First-principles data

[DFT (LDA)] TiGeO₄ (space group Cmmm), neutral H at an interstitial site (Hᵢ), 24-atom supercell, elemental reference states (remark: doubtful: it includes the strain energy of another functional's geometry): ΔE_f = -0.27 eV
[DFT-r2SCAN] ZrCuGa(110) surface (space group F4̄3m), film thickness 10.5 Å: mean nearest-neighbor separation = 2.525 angstrom, distance between the top and bottom atomic planes of the slab = 8.429 angstrom, minimum atomic pair distance r_min = 2.469 angstrom
[DFT-r2SCAN] Ca₂Pt₂In(010) surface (space group C2/c), film thickness 8.5 Å: workfunction = 3.32 eV
[HISS] KSnF3 (space group R-3), (10-11) surface, 5.3 Å film: E_vac − E_VBM = 6.34 eV
[DFT-PBEsol] ZrTi₄Ir (space group C2/m): mean atomic volume = 16.7 Å3/atom
[optB88-vdW] Y₂PdGe₂(100) surface (space group P4/mbm), film thickness 6.8 Å (remark: doubtful): electronic DOS in a window of about ±0.2 eV centered on the Fermi energy = 0.586 states/eV per atom
[DFT-PBEsol] Pb₄AsI₅(100) surface (space group C2/m), film thickness 9.6 Å: theoretical minimum direct band gap = 0.829 eV
[DFT-PBEsol] ErAg2In (space group Fm-3m), (110) surface, 9.7 Å film: surface energy σ = 1.00 J m⁻²
[r2SCAN+SOC] CdZn₄Se₂Te₃ (space group R3m): m_h* (harmonic average over directions) = 0.225 m_0
[GAM] Ta₄W₂Mo₃ (space group P3̄m1): electronic DOS in a window of about ±0.2 eV centered on the Fermi energy = 0.759 states/eV per atom
[DFT-PBEsol] alpha-Ti₂O₃, Fe substituting for Ti (Fe_Ti), 1 of 16 replaced: substitution energy = 3.55 eV
[PET-MAD-S 1.6 (machine-learned potential)] Ag₂CuAl (space group P4mm) (remark: doubtful: it relaxed to a cell whose proportions differ from the given one's by over 8%): lowest optical-branch frequency at the BZ center (negative for an imaginary mode) = 95.03 cm⁻¹
[r2SCAN+SOC] WC-type RuB(112̄0) surface, film thickness 5.7 Å: workfunction = 4.23 eV
[r2SCAN+SOC] MoCu₃Te₄ (space group P4̄3m), neutral Cu self-interstitial (Cuᵢ), 32 atoms/cell: electronic DOS in a window of about ±0.4 eV centered on the Fermi energy = 0.708 states/eV per atom
[PET-OMat-S (machine-learned potential)] CaMg₅Ag₂ (space group Immm): E_form = -0.16 eV/atom
[DFT-PBEsol] ordered Hg₀.₅Zn₀.₅O (space group I4̄2d): mean atomic volume = 14.4 Å3/atom
[DFT-PBEsol] MgSe₂ (space group Pnnm), neutral missing Mg atom (V_Mg), 24 atoms/cell (remark: doubtful: the moment doesn't fit the electron count, so bands are partly filled on this k-mesh): theoretical widest DOS gap near the Fermi level E_F = 0.915 eV, theoretical HOMO-LUMO energy gap ΔE_HL = 0.000 eV
[DFT-r2SCAN] Ag₆GeSO₈ (space group I4₁/amd): lattice parameter a = 6.983 angstrom, lattice parameter c = 18.29 angstrom; vs experiment: a = 7.149, c = 18.063 Å (diffraction)
[DFT-PBEsol] Pt₅Ag (space group P4/mmm), neutral missing Ag atom (V_Ag), 24 atoms/cell: electronic DOS in a window of about ±0.4 eV centered on the Fermi energy = 1.301 states/eV per atom
[DFT-PBEsol] Cu2ZnGeTe4 (space group I-4), Sc substituting for Zn, 1 in 4: substitution energy = -0.85 eV
[DFT-PBEsol] Ba₂SrAu₂Zn₂As₄ (space group C2/m): mean atomic volume = 24.8 Å3/atom
[r2SCAN+D3(BJ)] Ti₂AgAl₃ (space group R3̄m), Si substituting for Al (Si_Al), 1 of 12 replaced (remark: doubtful): total spin moment per cell = 6.009 μB
[PET-OMat-S (machine-learned potential)] YPd₄Ga₈ (space group I4/mmm): incompressibility = 101 GPa
[DFT-r2SCAN] Ru₂CoAl₂ (space group I4/mmm): electronic DOS in a window of about ±0.2 eV centered on the Fermi energy = 0.338 states/eV per atom, DOS spin polarization near E_F = -0.15 %, largest local magnetic moment (spin contribution) = 2.268 μB, M_orb for the most magnetic atomic species = 0.071 μB
[HSE12] Pd3Tl2S2 (space group R-3m), Ge substituting for Tl (8-fold site), 1 in 8: electronic DOS in a window of about ±0.4 eV centered on the Fermi energy = 0.339 states/eV per atom
[DFT-HSE06] LaCoH6 (space group R-3m), Zr substituting for La, 1 in 4: theoretical widest DOS gap near the Fermi level E_F = 1.794 eV, theoretical HOMO-LUMO energy gap ΔE_HL = 0.000 eV
[PET-OMat-S (machine-learned potential)] NaBa₃P (space group P6₃/mmc): incompressibility = 10 GPa
[WC] CaLa₂Pd₂(100) surface (space group P4/mbm), film thickness 11.9 Å: workfunction = 1.91 eV
[DFT-HSE06] InAl₃As₂Sb₂(112̄0) surface (space group R3m), film thickness 6.4 Å: theoretical minimum direct band gap = 0.828 eV
[mBEEF] Li₂TlCl₃(010) surface (space group Immm), film thickness 12.8 Å: E_vac − E_VBM = 6.95 eV
[r2SCAN+D3(BJ)-ATM] FrRuF₆ (space group R3̄m), neutral Cu at an interstitial site (Cuᵢ), 24 atoms/cell (remark: doubtful): theoretical widest DOS gap near the Fermi level E_F = 1.225 eV
[DFT-PBEsol] TiRuFeGe (space group F4̄3m): incompressibility = 240 GPa